DFT results

At the r²SCAN+rVV10 level, ordered Sb$_2$Se$_{1.5}$S$_{1.5}$ in P2$_1$/m, monoclinic shows a magnetic moment of 0.00 μB per atom.

According to OFR2, Ni$_3$OsAs$_4$Se$_4$ in P1, triclinic has a magnetic moment of 0.00 μB per atom.

At the DFT (r2SCAN) level, CoNi$_2$OsRh$_2$Pt$_3$ in I4mm, tetragonal shows a formation energy of -0.07 eV per atom.

According to DFT (r2SCAN), the (111) surface of CaMg2Pt in Pnma has a surface energy of 0.88 J/m².

According to DFT (r2SCAN), RbCrTiO$_4$ in P2$_1$/m, monoclinic has a formation energy of -2.73 eV per atom.

At the DFT (r2SCAN) level, the (1 0 0) PaVO$_5$ surface in Pma2, orthorhombic shows a surface energy of 0.88 J/m².

According to r²SCAN+U, TlNi15CrSi7O32 in R3m has a shear modulus of 95 GPa and a Young's modulus of 248 GPa.

At the DFT (r2SCAN) level, Cd$_2$CoMnSi$_2$O$_{10}$ in P$\bar{1}$, triclinic shows a bulk modulus of 150 GPa.

According to DFT (r2SCAN), the (11$\bar{2}$1) hexagonal BaTiO$_3$ surface has a surface energy of 1.31 J/m².

At the DFT (r2SCAN) level, ordered Mg$_{0.5}$Zn$_{0.5}$O in P2/m, monoclinic shows a depth of the self-trapped hole's level of 1.44 eV and a hole self-trapping energy of 0.42 eV.

At the DFT (r2SCAN) level, ThZr$_2$O$_6$ in P$\bar{1}$, triclinic shows a formation energy of -3.84 eV per atom.

According to r²SCAN+rVV10, Rb$_3$Li$_2$CuSb$_2$ in R$\bar{3}$m, rhombohedral has a formation energy of -0.44 eV per atom.

At the DFT (r2SCAN) level, Ti$_{10}$O$_{19}$ in C2/m, monoclinic shows a bulk modulus of 190 GPa.

According to r²SCAN+rVV10, rock-salt SnTe in Fm$\bar{3}$m, cubic has a volume of 31.7 Å³ per atom. Measurements on SnTe (Fm-3m) find a volume of 31.11 Å³/atom (diffraction).

According to DFT (r2SCAN), the (211) surface of TiMnAl in Imma has a work function of 4.11 eV.

According to DFT (r2SCAN), ZrGe in Fm$\bar{3}$m, cubic has an energy above competing phases of 20 meV/atom and a states at Fermi level of 0.20 per eV per atom.